## PbSi<sub>5</sub>C<sub>6</sub> (P31m, trigonal), (10-10)-oriented surface, 14.4 Å thick
GGA-PBE results
EA: 4.30 eV

## Bi<sub>2</sub>Sb<sub>2</sub>Se<sub>3</sub>Te<sub>3</sub>, neutral vacant selenium site (next to 3 Bi and 3 Sb) in a sheet, supercell size: 20 atoms
HSE06@PBE results
VBM depth below vacuum: 5.36 eV

## HfFeGe (P-62m), (10-10) surface, 5.6 Å film
GGA-PBEsol results
vacuum work function: 3.86 eV

## β-Ga<sub>2</sub>O<sub>3</sub> (C2/m, monoclinic), (100)-oriented surface, 6.0 Å thick
r2SCAN meta-GGA results
VBM depth below vacuum: 7.35 eV

## ferroelectric TaLiO<sub>3</sub> (R3c, rhombohedral), (11-20)-oriented surface, 5.2 Å thick
GGA-PBE results
VBM depth below vacuum: 6.32 eV

## fct PtFe, (101)-oriented surface, 17.5 Å thick
MEAM (force field) results
surface energy σ: 2.32 J/m²

## VHf<sub>3</sub>Se<sub>8</sub> (C2/m, monoclinic), two-dimensional (2D) nanosheet, 1-layer slab
optB88-vdW results
remark: doubtful
vacuum work function: 5.49 eV

## AlGa<sub>2</sub>ScO<sub>6</sub> (R3, rhombohedral), silicon-for-gallium substitution (site 2 of 2), 1 in every 8 substituted
GGA-PBE results
unit-cell parameter a: 5.055 Å
lattice parameter c: 13.86 Å
⟨d⟩ from the doped site to its 6 NNs: 1.844 Å
atomic volume change ΔΩ/Ω<sub>0</sub>: 0.410 %

## PdBiSb (P-1), (010) surface, 10.9 Å film
GGA-PBE results
near-Fermi-level density of states (DOS, window half-width ≈ 0.2 eV): 0.470 states/eV per atom

## Hf<sub>3</sub>S<sub>5</sub>Se (Cm, monoclinic), two-dimensional (2D) nanosheet, 2-layer stack
HSE06@PBE results
calculated electronic band gap: 1.73 eV
expt.: bulk Hf3S5Se (alloy, P-3m1): band gap = 1.73 eV (300 K, optical absorption edge)

## Ti<sub>2</sub>SeS (Pmm2, orthorhombic), phosphorus-for-sulfur substitution, +1.2% biaxial strain in the (010) plane ({11-20} of the parent hexagonal lattice), 1 in 8 substituted
GGA-PBE results
remark: doubtful: it includes the strain energy of another functional's geometry
substitution energy: 0.79 eV

## AlSb (I-4m2), (100) surface, 21.7 Å film
PET-OMAD-S (machine-learned potential) results
surface energy σ: 0.54 J/m²